formula & space group & system & expt. & method & remark & result \\
\hline
BaGdO6I & P312 & - & - & HSE06 & - & calculated band gap 3.83 eV \\
trigonal Mg4S2SeTe & P3m1, No. 156 & +2% (0001) biaxial strain & - & PBEsol & - & static dielectric constant κ 8.0 \\
monoclinic GaAsAl4N2P4 & Cm, No. 8 & - & - & PBEsol & without LO-TO splitting & highest-frequency Γ mode without LO–TO splitting 803 cm^-1 \\
post-perovskite magnesium metagermanate & - & -0.5% (001) biaxial strain & unstrained MgGeO3 (C2/c): volume 10.88 Å³/atom (293 K, diffraction) & r2SCAN & - & volume 9.0 Å^3/atom \\
cubic Gd3In5O12 & Ia-3d, No. 230 & - & - & PBEsol & - & formation energy from the elements -2.28 eV per atom \\
orthorhombic Ge2N2O & Cmc2_1, No. 36 & +2% [010] uniaxial strain, lateral dimensions fixed & - & PBEsol & - & average distance from each atom to its closest neighbor 1.792 angstrom; minimum distance from Ge to its nearest neighbors 1.768 angstrom; longest Ge bond length in the first coordination shell 1.844 angstrom \\
monoclinic Cd5HgS3Te3 & Cm, No. 8 & -1.6% (001) biaxial strain & - & r2SCAN & - & volume 29.8 Å^3/atom \\
As2SeSBr2 & Pm & - & - & rVV10 & - & hole conductivity effective mass (directional harmonic mean) 1.636 m_0 \\
trigonal Mn2W7 & P-3m1, No. 164 & - & - & PET-OMat-S (machine-learned potential) & - & incompressibility 254 GPa \\
tetragonal MnRh2Cd4 & P4/mmm, No. 123 & - & - & PBEsol & - & net magnetic moment μ 0.00 μ_B/atom \\
hexagonal TiMnGaC & P-6m2, No. 187 & - & - & PBEsol & - & volume 11.8 Å^3/atom \\
triclinic C4H10Se & P1, No. 1 & - & - & PET-OMat-S+D3(BJ) (machine-learned potential) & - & formation energy from the elements -0.18 eV per atom \\
Mg2Ru3O8 & C2/m & - & - & r2SCAN+D3(BJ)-ATM & - & density of states within about 0.4 eV of the Fermi energy 0.315 states/eV per atom; spin polarisation near the Fermi level -67.72 %; max. atomic spin moment m_s 1.272 μB \\
NpSi & P21/m & +1.5% biaxial strain in the (100) plane & - & HSE06 & - & net magnetic moment μ 0.00 μ_B/atom \\
rhombohedral Mg5SSeTe3 & R3m, No. 160 & - & - & r2SCAN & - & volume 29.7 Å^3/atom \\
Mo4WAl & C2/m & +2% biaxial strain in the (001) plane & - & EAM (force field) & - & strain energy E_s 14.68 meV atom⁻¹; mean biaxial stress (tension positive) 7.207 GPa \\
tetragonal Ta5Mn4Co & P4/mmm, No. 123 & - & - & r2SCAN & doubtful: it includes the strain energy of another functional's geometry & formation energy from the elements -0.13 eV per atom \\
C6H10Se6 & C2 & at 6 GPa & - & HSE06+D3(BJ) & - & electron band mass 1.07 m_0 \\
tetragonal Cr8Co & I4/mmm, No. 139 & +4.5% (001) biaxial strain & - & MS0 & - & density of states within about 0.2 eV of the Fermi energy 0.781 states/eV per atom; spin polarisation near the Fermi level 10.38 %; max. atomic spin moment m_s 1.540 μB \\
K2Ag3Br5 & C2/m & - & - & SevenNet-l3i5+D3(BJ) (machine-learned potential) & - & volume 28.4 Å^3/atom \\
orthorhombic Ta4TiPt3 & Cmmm, No. 65 & - & - & r2SCAN & - & volume 16.6 Å^3/atom \\
rhombohedral CoLa2MnO6 & R-3, No. 148 & - & - & PBEsol+DMFT & - & largest screened d-shell local moment in the paramagnetic phase 2.968 μB; maximum equal-time d-shell moment 3.153 μB \\
orthorhombic Be2Ag4SiGeTe8 & Amm2, No. 38 & - & - & PET-MAD-S 1.6 (machine-learned potential) & - & formation energy from the elements -0.17 eV per atom \\
cubic BeHg3S4 & P-43m, No. 215 & - & - & PBEsol & - & volume 22.1 Å^3/atom \\
trigonal TaPtSe2Te2 & P-3m1, No. 164 & - & - & HLE17 & - & density of states within about 0.2 eV of the Fermi energy 0.431 states/eV per atom \\
triclinic C18H4I4N4S4 & P-1, No. 2 & - & - & HSE06 & - & calculated smallest direct gap 2.228 eV \\
trigonal CoRhAs2 & P-3m1, No. 164 & - & - & HSE06 & - & calculated band gap 0.00 eV \\
alpha-Sr2VO4 & - & -1.5% (100) biaxial strain & unstrained Sr2VO4 (I4/mmm): volume 13.22 Å³/atom (diffraction) & MACE-MPA-0 (machine-learned potential) & - & volume 13.6 Å^3/atom \\
MnNbRh2 & P4/mmm & - & - & PBEsol & - & lowest optical phonon frequency at Γ (imaginary shown as negative) 51.96 cm^-1 \\
trigonal NbMo3Se6Te2 & P3m1, No. 156 & -1.6% (0001) biaxial strain & - & rev-vdW-DF2 & doubtful: the average over energy may be far from the value at the Fermi level itself, and can even change the other way & density of states within about 0.4 eV of the Fermi energy 0.320 states/eV per atom \\
hexagonal VMnCo6 & P-6m2, No. 187 & - & - & PBEsol & - & lowest optical phonon frequency at Γ (imaginary shown as negative) 164.9 cm^-1 \\
rhombohedral barium bismuthate & - & -3% [0001] uniaxial strain & unstrained BaBiO3 (R-3): volume 16.52 Å³/atom (diffraction) & PBEsol & - & volume 16.2 Å^3/atom \\